Computed values

Q: What does PBE+D3(BJ) give for rhombohedral CaSrF$_{4}$ in R$\bar{3}$m?
A: The calculated bandgap energy is 6.87 eV.

Task: estimate the PBE result for nickeline (nickel monoarsenide) in P6$_{3}$/mmc.
Answer: cell volume per atom 14.6 A^3/atom
Experimentally, it has a volume of 14.07 Å³/atom (diffraction).

Q: What does PBEsol give for neutral H in an interstitial position in tetragonal germanium oxide (24-atom supercell, Ge-rich conditions)?
A: The formation energy E$_{f}$ is 1.61 eV.

Task: estimate the PBEsol result for a (100) slab of tetragonal Cd (cadmium metal) in I4/mmm (13.4 Å slab).
Answer: surface energy σ 0.60 J/m²
As measured, Cd (phase not stated) has a mean surface energy of 0.67 J/m² (573 K).

Task: estimate the r2SCAN result for the (100) surface of Pb3STe2 in I4/mmm (8.9 Å film).
Answer: ionization potential 4.84 eV

Q: What does PBE give for the (010) surface of SrPb in Cmcm (6.1 Å film)?
A: The workfunction is 2.26 eV.

Q: What does PET-OMat-S (machine-learned potential) give for a neutral N-site vacancy (next to 3 Sn) in rhombohedral Sn$_{3}$Ge$_{3}$N$_{8}$ in R3 (28-atom supercell, elemental reference states)?
A: The formation energy E$_{f}$ is 0.30 eV.

Task: estimate the SevenNet-0 (machine-learned potential) result for monoclinic YSc$_{4}$AlInN$_{7}$ in Cm.
Answer: cell volume per atom 11.8 A^3/atom